r2SCAN+rVV10 run on tetragonal BeMgSe2 (space group P-421m) finished: volume = 19 Å³/atom
r2SCAN+U run on orthorhombic BaF5Ru (space group P212121) finished: volume = 14 Å³/atom
r2SCAN+rVV10 run on triclinic FMoS4V (space group P-1) finished: volume = 18 Å³/atom
r2SCAN+U run on Mg2FeReO6 (space group R3) finished: volume = 10 Å³/atom
r2SCAN run on monoclinic O4RuTi (space group P21/c) finished: volume = 10 Å³/atom
r2SCAN run on α-MgNa2Pb finished: volume = 28 Å³/atom [observed: volume 28.75 Å³/atom (293 K, diffraction)]
r2SCAN+rVV10 run on monoclinic NbS5W (space group Pm) finished: volume = 20 Å³/atom
r2SCAN+rVV10 run on orthorhombic As2Ga3Sb (space group Imm2) finished: volume = 24 Å³/atom
r2SCAN+rVV10 run on monoclinic O6SiW2 (space group Cm) finished: volume = 12 Å³/atom
r2SCAN run on monoclinic EuPtTe5Ti (space group Pm) finished: volume = 32 Å³/atom
r2SCAN run on rhombohedral Si3Sr3Y2 (space group R-3m) finished: volume = 36 Å³/atom
r2SCAN run on trigonal Ga2Mg3O4 (space group P-3m1) finished: volume = 11 Å³/atom
r2SCAN run on tetragonal N6TaTi2V (space group P4mm) finished: volume = 11 Å³/atom
r2SCAN run on monoclinic Ga2Mg2O3 (space group Pm) finished: volume = 11 Å³/atom
r2SCAN run on tetragonal Ge2HfN4 (space group P4122) finished: volume = 11 Å³/atom
r2SCAN+rVV10 run on Th3IrH4O4 (space group P4/mbm) finished: volume = 13 Å³/atom
r2SCAN run on monoclinic AlLa2O4 (space group P21/c) finished: volume = 15 Å³/atom
r2SCAN run on orthorhombic La2Pb5Pd3 (space group Cmc21) finished: volume = 25 Å³/atom
r2SCAN+rVV10 run on ScIn3S6 (space group C2/m) finished: volume = 22 Å³/atom
HSE06 run on rhombohedral Fe3MoO6 (space group R-3) finished: volume = 11 Å³/atom
r2SCAN+rVV10 run on CsAuBr3 (space group I4/mcm) finished: volume = 33 Å³/atom
r2SCAN+U run on monoclinic AuCo3O6 (space group C2/m) finished: volume = 11 Å³/atom
r2SCAN run on orthorhombic CoSbTe (space group Pmn21) finished: volume = 21 Å³/atom
SCAN run on cubic CaF6Zr finished: volume = 19 Å³/atom
r2SCAN run on monoclinic Na4SSe4W (space group P21/c) finished: volume = 27 Å³/atom
r2SCAN+rVV10 run on triclinic As5RuSi2Sn (space group P-1) finished: volume = 22 Å³/atom
r2SCAN run on Sr3FeN3 (space group P63/m) finished: volume = 19 Å³/atom
r2SCAN run on Nb5Co4Ge (space group C2/m) finished: volume = 15 Å³/atom
r2SCAN+U run on monoclinic F6NiPd2 (space group P21) finished: volume = 13 Å³/atom
r2SCAN run on orthorhombic CoPd2Zr (space group Pbcm) finished: volume = 15 Å³/atom
r2SCAN+rVV10 run on monoclinic GeSb2Se6 (space group C2/c) finished: volume = 29 Å³/atom
r2SCAN run on La3O4 (space group R-3m) finished: volume = 19 Å³/atom